First-principles data

| Formula | Symmetry | Case | Theory | Remark | Result | observed |
|---|---|---|---|---|---|---|
| HgO | P3_221 | +1% strain applied along the [11-20] axis | LDA | doubtful | hole mass (harmonic mean over directions) 1.858 m_e | - |
| NiIr7 | I4/mmm | with the lattice vectors of NiCu7 | PBEsol | - | density of states within about 0.2 eV of the Fermi level 0.846 states/eV per atom; shear modulus (Hill average) 395.8 GPa; Young's modulus (Hill average) 1035 GPa; elastic constant C11 1256 GPa; elastic constant C12 713.6 GPa; elastic constant C13 718.8 GPa | - |
| FrKNaBi | P-3m1 | with the lattice vectors of FrKNaSb | PBEsol | - | elastic constant C44 8.33 GPa; Poisson's ratio (Hill average) 0.259; longitudinal speed of sound in a polycrystal 2.225 km/s; transverse speed of sound in a polycrystal 1.269 km/s; elastic Debye temperature 121.1 K | - |
| Ca3SO6 | R-3 | - | WC | - | shear modulus (Hill average) 49.87 GPa; Young's modulus (Hill average) 133.8 GPa; elastic constant C11 235.5 GPa; elastic constant C12 97.74 GPa; elastic constant C13 87.28 GPa | - |
| Ta3Mn7FeAl | P3m1 | - | AM05 | doubtful: it includes the strain energy of another functional's geometry | energy of formation -0.25 eV per atom | - |
| double perovskite Ba2MgMoO6 | - | - | HSE06 | - | volume 13.2 Å³ per atom | - |
| Sc2O3 | Pbcn | - | r²SCAN | - | volume 11.3 Å³ per atom | Sc2O3 (Ia-3): volume = 11.96 Å³/atom (diffraction) |
| In4NP3 | P3m1 | - | WC | - | calculated band gap 0.00 eV | - |
| Hf4BP3 | Pm-3m | at 4.5 GPa | PBEsol | - | calculated band gap 0.00 eV | - |
| CaMg2Co6Ni3 | R-3m | - | PBE | - | energy of formation -0.02 eV per atom | - |
| Sc4N2Se3 | C2/m | - | SevenNet-0 (machine-learned potential) | - | volume 19.3 Å³ per atom | - |
| Mg3TeSe2 | Immm | biaxially strained by -2% in the (010) plane | PET-OMat-S (machine-learned potential) | - | volume 22.2 Å³ per atom | - |
| K2AuAgTe2 | C2/m | - | HSE06 | - | calculated band gap 1.82 eV | - |
| Sn3Si4C5 | P3m1 | - | r²SCAN | - | energy of formation 0.89 eV per atom | - |
| Ti4PbC2Se | P-6m2 | with the lattice vectors of Zr4PbC2Se | HSE06 | - | density of states within about 0.2 eV of the Fermi level 0.410 states/eV per atom | - |
| CuAu3Ag2In4Sn2 | Amm2 | - | PET-MAD-S 1.6 (machine-learned potential) | - | transverse speed of sound in a polycrystal 1.290 km/s; elastic Debye temperature 154.5 K | - |